Computed values

rev-vdW-DF2 gives antifluorite Li₂S (biaxially strained by +3% in the (110) plane) a strain energy of 7.698 meV/atom and an average in-plane stress (σxx + σyy)/2 (tensile > 0) of 2.610 GPa.
PBE predicts that NbRh₃ (#221) has an average DOS within approximately ±0.2 eV of the Fermi level of 0.592 states/eV per atom, an average vF of 5.077 10⁵ m/s, a modulus of rigidity (Hill average) of 148.6 GPa, an E_Hill of 372.9 GPa, an elastic constant C11 of 400.6 GPa and an elastic constant C12 of 180.3 GPa.
PBEsol predicts that Y₂InCu₃O₆ (#12) has a modulus of rigidity (Hill average) of 32.68 GPa, an E_Hill of 90.34 GPa, a maximum phonon frequency at Γ (simulation cell) of 664.6 cm-1, a ΔE_mix vs. R3̄m YCuO₂ and R3̄m InCuO₂ of 24.08 meV/atom, a Poisson's ratio (Hill) of 0.382 and a longitudinal wave velocity of the polycrystalline aggregate of 5.601 km s⁻¹.
Experiment gives unstrained NaBr (Fm-3m) a volume of 26.65 Å³/atom (305 K, diffraction). WC predicts that B1 NaBr ([001] axis strained uniaxially by -2%) has an atomic volume of 26.0 Å³/atom.
In experiments on BaS (Fm-3m), the highest zone-centre phonon is 150 cm⁻¹ (infrared reflection TO mode). PBEsol predicts that NaCl-type BaS (remark: without LO-TO splitting) has a top zone-centre optical mode of 145 cm-1.
PBE gives TiSi (#225) an atomic volume of 16.5 Å³/atom.
Experimentally, unstrained PbSe (Fm-3m) has a band gap of 0.26 eV (295 K, optical absorption edge). GW (G0W0 from PBE) gives rock-salt PbSe (biaxially strained by -0.8% in the (001) plane) a calculated band-gap energy of 0.53 eV.
PBEsol predicts that TiN has an e-ph coupling constant of 0.672 and a mean free path of electrons at 300 K of 4.340 nm.